compound, space group, case, experiment, functional, result
CoRuMo2, "P3m1, no. 156", -, -, MACE-MPA-0 (machine-learned potential), elastic constant C11 296.0 GPa; elastic constant C12 237.7 GPa; elastic constant C13 159.6 GPa; elastic constant C33 379.1 GPa; elastic constant C44 6.57 GPa
Fe2SSe, C222, -, -, DFT-PBE, volume 18.9 Å³ per atom
GeSn3Si2N8, "C2, no. 5", -0.75% (001) biaxial strain, -, DFT-PBEsol, "hole mass (harmonic mean over directions) 1.397 m_e; energy relative to the unstrained cell 1.606 meV/atom; mean in-plane stress, positive in tension -2.290 GPa"
vanadium(IV) carbide, "Fm-3m, no. 225", same cell size and shape as NbC, -, DFT-PBE, density of states within about 0.2 eV of the Fermi level 0.808 states/eV per atom; mean Fermi velocity 3.533 10⁵ m/s; largest spin moment on one atom 0.000 μB
ZnIr2Si2, "P-3m1, no. 164", +1% (0001) biaxial strain, -, DFT-PBE, density of states within about 0.2 eV of the Fermi level 0.318 states/eV per atom; energy relative to the unstrained cell 0.568 meV/atom
wurtzite cadmium(II) selenide, -, -, electron mass 0.13 m_e (mean value), DFT (LDA), mean electron mass 0.04 electron masses
MgCd3Zn4O8, P3m1, +2% biaxial strain in the (0001) plane, -, DFT-PBEsol, strain normal to the (0001) plane -2.239 %
ScBAs2, Cm, -, -, DFT-PBE, density 4.868 g/cm³; mean distance to the nearest neighbour 2.241 Å; lattice constant a 15.41 Å; lattice constant b 3.456 Å; lattice constant c 8.255 Å; β of the conventional cell 106.8 °
boron monophosphide, -, isolated sheet, -, PW91, lowest optical phonon at the zone centre (negative if imaginary) 299.0 cm⁻¹
SrCaZr2O6, I-42m, +1% uniaxial strain along [001], -, HSE06@PBE, calculated band gap 5.69 eV
Ni6PtMn, "P4/mmm, no. 123", -, -, DFT (LDA), density of states within about 0.2 eV of the Fermi level 1.603 states/eV per atom; spin polarisation near the Fermi level -31.78 %; largest spin moment on one atom 2.876 μB
Janus SnSSe, -, -, -, PET-OMat-S+D3(BJ) (machine-learned potential), bulk modulus 36 GPa
hcp Sn, P63/mmc, started as hcp, "Sn (I41/amd): volume 27.06 Å³/atom (298 K, diffraction)", MACE-MPA-0 (machine-learned potential), volume 27.5 Å³ per atom
Re2S3Se, -, "isolated sheet, same cell size and shape as W2S3Se", -, DFT-PBEsol, calculated band gap 0.00 eV
MoGeSi, "I4mm, no. 107", +1% (001) biaxial strain, -, PET-MAD-S 1.6 (machine-learned potential), "energy relative to the unstrained cell 3.735 meV/atom; mean in-plane stress, positive in tension 4.227 GPa"
sudburyite (palladium monoantimonide), "P6_3/mmc, no. 194", -, -, DFT-r2SCAN, density of states within about 0.2 eV of the Fermi level 0.437 states/eV per atom; mean Fermi velocity 8.010 10⁵ m/s